formula	symmetry	case	measured	functional	remark	result
Ca6Au5Cu	C2/m	neutral Cu-on-Au antisite (site 3 of 3), 36-atom cell, from the pure elements	-	r²SCAN	-	E_form 1.62 eV
Bi₂Rh₂Sr(100) surface	P2₁/m	thickness t = 9.6 Å	-	WC	doubtful: it includes the strain energy of another functional's geometry	E_surf 0.73 J/m^2
AuNiPd₂(110) surface	P4/mmm	thickness t = 5.9 Å	-	HSE	doubtful: the cells may be in different spin or electronic states, so their differences needn't come from the stated change	work function φ 4.84 eV
Cs2LiIrBr6	P-3m1	-	-	PET-OMAD-S (machine-learned potential)	-	lowest Γ-point phonon frequency excluding acoustic modes (imaginary reported as negative) 38.23 cm-1
Sc₃GeS₂(001) surface	Immm	thickness t = 5.6 Å	-	HSE	-	calculated Eg 0.00 eV
IrTa₃Zr₂(10-10) surface	P6₃/mmc	thickness t = 4.8 Å	-	HSE	-	calculated Eg 0.00 eV
AlIn₃N₃As	Pm	with +2.4% equibiaxial strain parallel to (100) in the ordered crystal's frame	-	DFT-LDA	-	calculated electronic gap between occupied and empty levels 0.000 eV
N2H3I3	P21/m	Ge substituting for N (4-fold site), 1 in 8	-	rVV10	-	energy of substitution -2.16 eV
FeNa₂Se₂	Ibam	-	-	PBEsol+DMFT	not the ground state	maximum long-time d-shell magnetic moment in the paramagnetic phase 3.762 μ_B; maximum short-time (τ = 0) d-shell moment 3.798 μ_B
disodium chromate (Na₂CrO₄)	I-42m	(100) surface, thickness t = 13.8 Å	-	PET-OMat-S (machine-learned potential)	-	E_surf 0.28 J/m^2
InZnAu₄Sr	I-4m2	neutral Vac_In, 28 atoms/cell	-	r²SCAN	-	average outward movement of the atoms coordinating the defect site -0.193 Å; largest displacement of a host atom 0.871 Å
Zn₃MgSi₂O₈	Imm2	Au_Mg, substituted fraction x = 1/4	-	rev-vdW-DF2	-	total spin moment ms of the cell 0.999 μ_B; largest local magnetic moment (spin contribution) 0.313 μ_B
BiAg₅Te₆(010) surface	C2/m	thickness t = 18.6 Å	-	SCAN+rVV10	-	work function φ 4.91 eV
AlNiCa(010) surface	Pbcm	thickness t = 11.2 Å	-	DFT-LDA	-	density of electronic states g(E) within roughly 0.2 eV on either side of the Fermi level 0.575 states/eV per atom
clinopyroxene magnesium metagermanate	-	Si_Ge, substituted fraction x = 1/8	undoped MgGeO3 (Pbca): optical gap = 5.68 eV (polycrystal, 295 K, diffuse reflectance)	PBEsol+D3	-	calculated largest spacing between adjacent energy levels near the Fermi level 2.848 eV; calculated electronic gap between occupied and empty levels 2.848 eV
Al₂Cu₃Pt₂	R3m	-	-	GGA-PBEsol	-	density of electronic states g(E) within roughly 0.2 eV on either side of the Fermi level 0.437 states/eV per atom
Ti3TaNb2Ru6	P-3m1	(10-10) surface, 7.6 Å film	-	r²SCAN	-	density of electronic states g(E) within roughly 0.2 eV on either side of the Fermi level 0.690 states/eV per atom
SnRhTe(110) surface	P2₁/c	thickness t = 8.8 Å	-	HSE	doubtful: it includes the strain energy of another functional's geometry	E_surf 1.12 J/m^2
In₂AgAu₂	Pmmn	-	-	GGA-PBEsol	-	length of lattice vector a 4.590 Å; unit-cell parameter b 4.639 Å; lattice constant c 9.686 Å; D_calc 11.78 g/cc; mean NN distance 2.792 Å; minimum distance between any two atoms 2.748 Å
Al₅Ga₂P₇	Imm2	Ni_Ga, substituted fraction x = 1/4	-	LDA+U	doubtful: the moment doesn't fit the electron count, so bands are partly filled on this k-mesh	total spin moment ms of the cell 1.666 μ_B; largest local magnetic moment (spin contribution) 1.021 μ_B
Co₂FeW	P4/mmm	Zn_Fe, substituted fraction x = 1/8	-	HSE	-	density of electronic states g(E) within roughly 0.4 eV on either side of the Fermi level 0.280 states/eV per atom
GaCu₂Ti₃(101) surface	P4/mmm	thickness t = 10.8 Å	-	GGA-PBEsol	-	density of electronic states g(E) within roughly 0.2 eV on either side of the Fermi level 1.314 states/eV per atom
β-niobium subcarbide	-	Ce_Nb, substituted fraction x = 1/18	-	HSE	doubtful: it includes the strain energy of another functional's geometry	energy of substitution 2.48 eV
SnCSi₈	Cm	-	-	r²SCAN	-	D_calc 3.126 g/cc; mean NN distance 2.205 Å; length of lattice vector a 19.77 Å; unit-cell parameter b 3.741 Å; lattice constant c 5.296 Å; angle β between the conventional lattice vectors a and c 105.4 °
Nb3AsP2	Fdd2	(100) surface, 5.9 Å film	-	GGA-PBEsol	-	work function φ 3.88 eV
Ni4Au2Sn7	C2/m	(100) surface, 19.7 Å film	-	HSE	doubtful: it includes the strain energy of another functional's geometry	E_surf 0.89 J/m^2
ZnPdRhFe(110) surface	F-43m	thickness t = 4.2 Å	-	PBEsol+DMFT	-	maximum long-time d-shell magnetic moment in the paramagnetic phase 2.970 μ_B; maximum short-time (τ = 0) d-shell moment 3.077 μ_B
PdNbZr₂	P4/mmm	-	-	HSE	-	calculated Eg 0.00 eV
CuHf₂Ge(010) surface	P2₁/m	thickness t = 7.5 Å	-	r2SCAN+D3(BJ)-ATM	-	E_surf 2.27 J/m^2
Al₄Ag₃MgCa₂	P-4m2	neutral Al_Ag (5-fold site), pure-element reservoirs, 30-atom supercell	-	mBEEF	doubtful: it includes the strain energy of another functional's geometry	E_form -0.04 eV
KAs₄O₆Br	P6/mmm	neutral Heᵢ, 36 atoms/cell	-	HSE	-	calculated largest spacing between adjacent energy levels near the Fermi level 4.254 eV; calculated electronic gap between occupied and empty levels 4.254 eV
SnSbAs2	R3m	-	-	r2SCAN+rVV10	-	density of electronic states g(E) within roughly 0.4 eV on either side of the Fermi level 0.399 states/eV per atom